Simulation summary

At the LDA level, Y<sub>2</sub>NAs (P3m1) shows a calculated direct band gap of 1.316 eV. According to r2SCAN, PbSi<sub>9</sub> (I-4) (strained +3.6% in shear between [110] and [001]) has a calculated direct band gap of 1.162 eV. According to GW (G0W0@PBE), HfZrO4 (P-4m2) (at 6 GPa) has a calculated direct band gap of 6.059 eV. According to LDA, CdHgCl4 (C2/m) has a calculated direct band gap of 2.824 eV. Measurements on unstrained MgSe (zinc blende, F-43m) find a band gap of 4.05 eV (300 K). At the r2SCAN level, rocksalt MgSe (ε<sub>biax</sub> = +2.4% in the (111) plane, all other strains zero) shows a calculated direct band gap of 3.057 eV. According to PBEsol+D3, LiS (P-62m) (remark: doubtful: the gap is so narrow that the bands may be crossed or inverted) has a calculated direct band gap of 1.404 eV. Experimentally, unstrained CdS (sphalerite, F-43m) has a band gap of 2.42 eV (298 K). At the PW91 level, zincblende CdS (uniaxial strain ε = -3% along [001]) shows a calculated direct band gap of 0.902 eV. At the PBEsol level, Ag<sub>4</sub>BN<sub>2</sub>Cl (P4/mmm) shows a calculated direct band gap of 0.186 eV. According to AM05, CsO (Immm) has a calculated direct band gap of 1.939 eV. Measurements on InN (wurtzite, P63mc) find a band gap of 0.69 eV (298 K). According to LDA, B1 InN (remark: doubtful: the gap is so narrow that the bands may be crossed or inverted) has a calculated direct band gap of 0.893 eV. At the PBE level, Y2HfSiO7 (Cm) shows a calculated direct band gap of 4.916 eV. According to HSE06, ScInAl<sub>2</sub>O<sub>6</sub> (R3) (biaxially strained by +1% in the (11-20) plane) has a calculated direct band gap of 5.261 eV. Experimentally, unstrained PbS (rocksalt, Fm-3m) has a smallest direct gap of 0.41 eV (300 K, direct). According to GW (G0W0@PBEsol), galena (PbS) (Fm-3m) (+2.4% uniaxial strain along [001], other dimensions held) has a calculated direct band gap of 0.825 eV. Experiment gives unstrained SnS2 (CdI2 type, P-3m1) a smallest direct gap of 2.88 eV (single crystal, forbidden direct transitions, optical absorption). At the HSE06@PBE level, 2H-SnS2 (P-3m1) (-3% uniaxial strain along [11-20]) shows a calculated direct band gap of 2.683 eV. At the PBE level, GeSn<sub>3</sub>Si<sub>2</sub>N<sub>8</sub> (C2) shows a calculated direct band gap of 1.274 eV. According to GW (G0W0@PBEsol), GeSiS<sub>2</sub>Se<sub>2</sub> (C2) has a calculated direct band gap of 2.917 eV. According to HSE06, Sr<sub>2</sub>CaTi<sub>3</sub>O<sub>9</sub> (P4/mmm) has a calculated direct band gap of 3.752 eV. According to HSE06@PBE, SnSiGeO<sub>6</sub> (P1) (biaxially strained by -1.5% in the (001) plane) has a calculated direct band gap of 5.057 eV. At the HSE06@PBE level, KH<sub>2</sub>N (I-4) (at 2 GPa) shows a calculated direct band gap of 3.300 eV. According to HSE06, In<sub>4</sub>Se<sub>3</sub>S (P3m1) has a calculated direct band gap of 1.182 eV. According to PBEsol, NaLiTa<sub>2</sub>O<sub>6</sub> (R3) (-4.5% axial strain along [11-20] at fixed cross-section) has a calculated direct band gap of 3.345 eV. At the GW (G0W0@PBE) level, GeSiO<sub>4</sub> (Cmmm) (cell parameters taken from SnSiO<sub>4</sub>) shows a calculated direct band gap of 2.424 eV. According to GW (G0W0@PBE), SnGe<sub>3</sub>S<sub>2</sub>Se<sub>2</sub> (Pm) has a calculated direct band gap of 1.394 eV. Experiment gives Ga3AlN4 (alloy, P63mc) a band gap of 3.95 eV (film, 106 nm, 300 K, spectroscopic ellipsometry). According to HSE06@PBE, Ga<sub>3</sub>AlN<sub>4</sub> (P3m1) (at 20 GPa) has a calculated direct band gap of 4.376 eV. According to PBE0@PBE, Rb<sub>4</sub>HgP<sub>2</sub> (R-3m) has a calculated direct band gap of 2.276 eV. At the HSE03 level, Y2O2Se (P-3m1) shows a calculated direct band gap of 3.236 eV. At the HSE06@PBE level, Ga3PAsSb (Imm2) (-1.2% uniaxial strain along [001]) shows a calculated direct band gap of 1.037 eV. As measured, GaP (P63mc) has a band gap of 2.19 eV (nanostructure, film, 10 K, photoluminescence excitation). At the HSE06@PBE level, wurtzite GaP (P63mc) (+1% uniaxial strain along [11-20]) shows a calculated direct band gap of 2.049 eV. When unstrained ZnO (zinc blende, F-43m) is measured, the band gap is 3.27 eV. According to PBE, B3 ZnO (biaxially strained by +1% in the (111) plane) has a calculated direct band gap of 0.615 eV. According to PBE0@PBE, InAl<sub>3</sub>P<sub>2</sub>As<sub>2</sub> (Pmm2) (biaxially strained by -1.5% in the (010) plane) has a calculated direct band gap of 2.460 eV. According to r2SCAN+rVV10, Pb<sub>2</sub>ZrTiO<sub>6</sub> (Pmm2) has a calculated direct band gap of 2.772 eV. According to r2SCAN+rVV10, BaPb<sub>2</sub>Sn<sub>3</sub>O<sub>9</sub> (P4/mmm) has a calculated direct band gap of 2.395 eV.